Formula & Space group & System & Theory & Remark & Result & experiment \\
\hline
orthorhombic GaLaO3 & - & under biaxial strain of -0.75% in the (001) plane & HISS & - & theoretical smallest direct gap 6.406 eV & unstrained GaLaO3 (Pnma): band gap 4.4 eV \\
C4Ti3V & Pm-3m & - & HSE06 & - & theoretical energy gap 0.00 eV & - \\
GeMoSi & P3212 & - & r²SCAN & - & lowest zone-center optical phonon frequency (negative if imaginary) 154.1 cm⁻¹ & - \\
H & Pa-3 & at 2 GPa & HSE06+D3 & - & theoretical smallest direct gap 11.36 eV & H2 (solid, P63/mmc) at ambient pressure: band gap 15.0 eV (solid molecular hydrogen) \\
MoNi2Ru & C2/m & - & SevenNet-l3i5 (machine-learned potential) & - & average volume per atom 12.8 Å3/atom & - \\
gamma-MoC & P-6m2 & +1% biaxial strain in the (0001) plane & HSE03 & without LO-TO splitting & ω_max(Γ) 608 cm⁻¹ & - \\
Mg3O4Zn & Pmmm & at 4 GPa & DD-r²SCANH & - & theoretical energy gap 6.59 eV & - \\
Li2Pd3Zn & P4/mmm & - & MACE-MPA-0 (machine-learned potential) & - & Voigt–Reuss–Hill shear modulus 35.96 GPa; modulus of elasticity (Hill average) 93.61 GPa; elastic stiffness coefficient c11 103.3 GPa; elastic stiffness coefficient c12 67.26 GPa; elastic stiffness coefficient c13 64.98 GPa; elastic stiffness coefficient c33 106.2 GPa & - \\
Ba2O6RhV & Fm-3m & - & PBEsol & doubtful: the gap is so narrow that the bands may be inverted & direction-averaged hole mass mh (harmonic mean) 2.095 m_e & - \\
InN6ScY4 & Pm & - & LDA & - & theoretical energy gap 0.48 eV & - \\
BaLaNO & R3m & +0.5% biaxial strain in the (10-10) plane & PBEsol & without LO-TO splitting & ω_max(Γ) 445 cm⁻¹ & - \\
cristobalite-type AlO4P & I-4 & - & HSE06+BSE & - & ground-state direct-exciton binding energy 1.562 eV; refractive index at λ = 589 nm from the Bethe–Salpeter equation 1.548 & AlO4P (berlinite): refractive index 1.529 (at 589 nm, single tabulated index) \\